Q: What does DFT (PBEsol) give for the titanium molybdenum tantalum carbide TiMoTaC3 [C2/c]?
A: The volume per atom is 10.3 Å³ per atom.

Task: estimate the r2SCAN+rVV10 result for the bismuth gallium iron oxide BiGa2FeO6 [R3] (remark: not the ground state).
Answer: volume per atom 10.9 Å³ per atom

Q: What does hybrid DFT (HSE06) give for intermetallic Pd5Au [P4/mmm]?
A: The volume per atom is 15.4 Å³ per atom.

Q: What does MACE-MPA-0 (machine-learned potential) give for Ti6Fe2Co3Ir [I4mm] (-1.5% biaxial strain in the (110) plane)?
A: The volume per atom is 13.4 Å³ per atom.

Q: What does hybrid DFT (HSE06) give for the cadmium oxide CdO [P6_3mc]?
A: The volume per atom is 16.5 Å³ per atom.
As measured, CdO (Fm-3m) has a volume of 12.95 Å³/atom (diffraction).

Task: estimate the DFT (r2SCAN) result for Rh [Fm-3m] (-1.2% uniaxial strain along [111]).
Answer: volume per atom 13.6 Å³ per atom
In the lab, unstrained Rh (Fm-3m) shows a volume of 13.75 Å³/atom (diffraction).

Task: estimate the GAM result for NbCaNO2 [I4/mcm].
Answer: volume per atom 12.5 Å³ per atom

Q: What does DFT (PBEsol) give for MgCu2SiSSe3 [Cm] (+0.8% biaxial strain in the (001) plane)?
A: The volume per atom is 20.8 Å³ per atom.

Task: estimate the TM result for RbPtO6I [P312].
Answer: volume per atom 16.5 Å³ per atom

Q: What does DFT (PBEsol) give for Al3Ti6C2N [P6_322]?
A: The volume per atom is 13.4 Å³ per atom.

Q: What does WC give for intermetallic Cu3Ag [Pmm2]?
A: The volume per atom is 12.9 Å³ per atom.

Task: estimate the rev-vdW-DF2 result for NbW3Se7Te [P3m1].
Answer: volume per atom 21.4 Å³ per atom

Q: What does GFN1-xTB (tight binding) give for ordered NbS0.5Se1.5 [P3m1]?
A: The volume per atom is 17.2 Å³ per atom.

Q: What does DFT (PBEsol) give for Pd3CoPtNi5 [Pm] (-1.5% biaxial strain in the (001) plane)?
A: The volume per atom is 12.1 Å³ per atom.

Q: What does hybrid DFT (HSE06) give for CoLiC4O4 [P-43m]?
A: The volume per atom is 17.3 Å³ per atom.

Task: estimate the r2SCAN-L result for ordered Mg0.5Cd0.5S [P-3m1].
Answer: volume per atom 19.1 Å³ per atom

Q: What does PET-OMat-S (machine-learned potential) give for Zr5N4 [R-3m] (at 15 GPa)?
A: The volume per atom is 12.6 Å³ per atom.

Q: What does MS1 give for NiCo2Ga3 [P4/mmm]?
A: The volume per atom is 11.6 Å³ per atom.

Q: What does DFT (r2SCAN) give for Hg2Zn2Cd2S3Se3 [P1] (P1 order with 50% unlike pairs)?
A: The volume per atom is 25.1 Å³ per atom.

Q: What does DFT (PBEsol) give for intermetallic CrNiPd6 [P4/mmm] (remark: not the ground state; doubtful)?
A: The volume per atom is 13.8 Å³ per atom.

Q: What does rev-vdW-DF2 give for the bismuth telluride Bi4Te3 [R-3m]?
A: The volume per atom is 35.0 Å³ per atom.

Task: estimate the DFT (PBEsol) result for intermetallic Pd2CuIn [Fm-3m].
Answer: volume per atom 15.0 Å³ per atom

Q: What does PET-OMat-S (machine-learned potential) give for intermetallic Mo2Au [I4/mmm]?
A: The volume per atom is 16.3 Å³ per atom.

Q: What does DFT (r2SCAN) give for the molybdenum iron gallium nitride Mo2FeGaN [P4/mmm]?
A: The volume per atom is 12.7 Å³ per atom.

Q: What does DFT (r2SCAN) give for GaAlCdPtSc4 [R3m]?
A: The volume per atom is 19.5 Å³ per atom.

Task: estimate the DFT (PBEsol) result for NiCo3Ge3Si [R3] (-1.6% biaxial strain in the (10-10) plane).
Answer: volume per atom 11.5 Å³ per atom

Task: estimate the DFT (PBEsol) result for intermetallic Ni3Fe2Co [Amm2].
Answer: volume per atom 10.6 Å³ per atom

Q: What does DFT (PBEsol) give for intermetallic VMo4Sn [Cmmm] (at 6 GPa)?
A: The volume per atom is 15.2 Å³ per atom.

Task: estimate the DFT (PBEsol) result for the platinum silicide Pt3Si4 [C2/m].
Answer: volume per atom 15.8 Å³ per atom

Q: What does DFT (r2SCAN) give for SnInO4 [I-4m2] (-1.2% biaxial strain in the (110) plane)?
A: The volume per atom is 14.3 Å³ per atom.

Q: What does optB88-vdW give for LaPd2Al2 [P4/nmm] (+1.5% biaxial strain in the (001) plane)?
A: The volume per atom is 20.1 Å³ per atom.

Task: estimate the r2SCAN+SOC result for Zn4AuLi3Pd4Ba4 [R3m].
Answer: volume per atom 24.5 Å³ per atom